Simulation summary

According to r2SCAN, monoclinic Ti4La2O11 [C2/m, #12] has a formation energy of -3.50 eV per atom.
According to r²SCAN+rVV10, Cu2HgI4 [P-42m] has a formation energy of -0.24 eV per atom.
According to r²SCAN+rVV10, tetragonal OsV2 [I4/mmm, #139] has a formation energy of -0.42 eV per atom.
According to r2SCAN, AgSr2O3 [Immm] has a formation energy of -2.11 eV per atom.
At the r2SCAN level, orthorhombic Ta2EuB6 [Immm, #71] shows a formation energy of -0.58 eV per atom.
According to r2SCAN, rhombohedral CuBiF6 [R-3, #148] has a formation energy of -2.05 eV per atom.
At the r2SCAN level, tetragonal CdNa2O2 [P4_2/nmc, #137] shows a formation energy of -1.24 eV per atom.
According to PBE, Na3Cd2IrO6 [C2/m] has a formation energy of -1.19 eV per atom.
At the r2SCAN level, orthorhombic Cu2BaSiP3 [Ama2, #40] shows a formation energy of -0.55 eV per atom.
In the lab, SnCu2S3 (Cc) shows a formation enthalpy of -264 kJ/mol (from its formation enthalpy from sulphides). At the r2SCAN level, monoclinic SnCu2S3 [Cc, #9] shows a formation energy of -0.42 eV per atom.
At the r2SCAN level, triclinic In2O5P [P-1, #2] shows a formation energy of -2.10 eV per atom.
At the r2SCAN level, monoclinic MoLaN3 [C2/c, #15] shows a formation energy of -1.10 eV per atom.